1. NaAsCO in R$\bar{3}$: LDA volume per atom 17.2 Å3/atom
2. SnPt$_5$P in P4/mmm: RPA@r²SCAN E$_{form}$ -0.40 eV atom⁻¹
3. GaMoB$_4$ in P6/mmm: r²SCAN mean density of states in a window of roughly ±0.2 eV centred on E$_F$ 0.352 states/eV per atom, orientationally averaged unscreened plasma frequency 5.890 eV, Drude ħω_p (ab-plane component) 5.875 eV, c-axis Drude plasma frequency 5.921 eV, mean ρ$_0$ × λ over crystal directions 9.183 10⁻¹⁶ Ω m², product of resistivity and electron mean free path in the ab plane 9.303 10⁻¹⁶ Ω m²
4. SrGaSi in Pmmm: HSE06 θ$_D$^el 370.8 K
5. Zn$_2$AsN$_3$ in Cmc2$_1$: PET-OMAD-S (machine-learned potential) isotropic shear modulus μ (Hill approximation) 75.91 GPa, isotropic Young's modulus in the Voigt–Reuss–Hill (VRH) scheme 196.4 GPa, Poisson's ratio (Voigt–Reuss–Hill average) 0.294, aggregate compressional wave velocity V$_P$ 6.627 km s⁻¹, shear sound speed (polycrystalline) 3.582 km s⁻¹, θ$_D$^el 526.0 K
6. Zn3Ta2O8 in Cmce: PET-OMAD-S (machine-learned potential) θ$_D$^el 388.0 K
7. Ba2Zn2AsSbF2 in P4mm: PET-MAD-S 1.6 (machine-learned potential) (remark: without LO-TO splitting) highest Γ-point phonon frequency 255 cm^-1
8. antimony oxybromide in P4/nmm: DD-RSH-CAM calculated band gap 2.47 eV
9. SnCu$_2$Zr in Fm$\bar{3}$m: r²SCAN ρ$_{calc}$ 8.513 g cm⁻³, mean nearest-neighbor separation 2.774 angstrom, a-axis length 6.407 angstrom, average distance from the Sn site to its 8 nearest neighbors 2.774 angstrom
10. RhNaRb$_2$I$_5$Br in Cm: r²SCAN volume per atom 40.6 Å3/atom
11. KCsSe in P4/nmm: LDA volume per atom 36.1 Å3/atom
12. BaAg2SiSe4 in I-42m: HSE06 calculated band gap 1.25 eV; vs experiment: band gap = 1.83 eV (tetragonal)
13. Na2LaScSeS3 in Pm, +2% biaxial strain in the (010) plane: r²SCAN strain-induced change in total energy 5.348 meV per atom, average in-plane stress (σ$_{xx}$ + σ$_{yy}$)/2 (tensile > 0) 1.758 GPa
14. RbTlPdF3Br in Pm: HSE06 highest phonon frequency at q = 0 for the cell used in the calculation 504.2 cm^-1, energy of mixing ΔE$_{mix}$ (reference states: Rb$_2$PdF$_3$Br and Tl$_2$PdF$_3$Br, both in space group Amm2) -0.849 meV per atom
15. cubic antiperovskite PbSr$_3$O, (110)-plane biaxial strain: +2%, cell clamped out of plane: PET-OMAD-S (machine-learned potential) softest optical mode frequency at q = 0 (negative if unstable) 60.32 cm^-1
16. MgVRh2 in P4/mmm: r²SCAN mean density of states in a window of roughly ±0.2 eV centred on E$_F$ 0.991 states/eV per atom, mean Fermi velocity ⟨v$_F$⟩ 3.117 10⁵ m/s, orientationally averaged unscreened plasma frequency 4.914 eV, Drude ħω_p (ab-plane component) 4.296 eV, c-axis Drude plasma frequency 5.961 eV, mean ρ$_0$ × λ over crystal directions 7.847 10⁻¹⁶ Ω m²
17. β-SrGeP$_2$O$_8$: vdW-DF3-opt1 calculated band gap 4.21 eV
18. β-GaS in P63/mmc, +2% uniaxial strain along [11-20]: r²SCAN+D3(BJ) strain-induced change in total energy 2.904 meV per atom, stress along the uniaxial loading direction (positive for tension) 2.128 GPa
19. ScSbNi2O6 in R3: PBEsol (remark: not the ground state) max. atomic spin moment m$_s$ 1.569 Bohr magnetons; vs experiment: ordered moment = 1.72 μB (for Ni, 4 K, neutron powder diffraction)
20. Ru$_2$TiP$_2$ in I4/mmm: PBEsol (remark: without LO-TO splitting) highest Γ-point phonon frequency 575 cm^-1
21. CsRb3Pt2H4 in Amm2: BEEF-vdW (remark: doubtful) hole effective mass (harmonic mean over directions) 1.083 mₑ
22. Sn$_2$CuAu$_2$Ni in Immm, uniaxial strain ∥ [001]: +1.5%: r²SCAN volume per atom 17.7 Å3/atom
23. manganese in R$\bar{3}$m, (0001) in-plane biaxial strain of +2%: MEAM (force field) (remark: without LO-TO splitting) highest Γ-point phonon frequency 212 cm^-1
24. AgBaI$_5$Br in P1: PET-OMAD-S (machine-learned potential) bulk modulus K 8 GPa
25. B2 CoGa in Pm-3m: PBEsol mean density of states in a window of roughly ±0.2 eV centred on E$_F$ 0.703 states/eV per atom, mean Fermi velocity ⟨v$_F$⟩ 2.539 10⁵ m/s
26. Ta5MoCN5 in P3m1: HSE06 calculated band gap 0.00 eV
27. Pb$_2$ScNaO$_6$ in R3, (10$\bar{1}$0) in-plane biaxial strain of -0.5%: HSE06 calculated band gap 2.04 eV
28. Fr2Ag5AuS4 in C2/m: HSE06 (remark: doubtful: it includes the strain energy of another functional's geometry) energy of mixing ΔE$_{mix}$ (reference states: FrAg$_3$S$_2$ and FrAu$_3$S$_2$, both in space group P$\bar{3}$m1) -5.705 meV per atom
29. Nb3Ru6Mn2Fe in Immm: r²SCAN net magnetization 1.12 Bohr magnetons per atom
30. HgAg$_2$SiS$_4$ in I$\bar{4}$2m: PBEsol (remark: doubtful) total (electronic + ionic) dielectric constant 13.9
31. Sc$_2$NS in R$\bar{3}$m: r²SCAN ρ$_{calc}$ 3.942 g cm⁻³, mean nearest-neighbor separation 2.359 angstrom, average distance between S and its 6 nearest neighbours 2.600 angstrom
32. SnGe$_2$ in P$\bar{3}$m1: r²SCAN a-axis length 4.233 angstrom, unit-cell edge length c 10.38 angstrom, ρ$_{calc}$ 5.445 g cm⁻³, mean nearest-neighbor separation 2.512 angstrom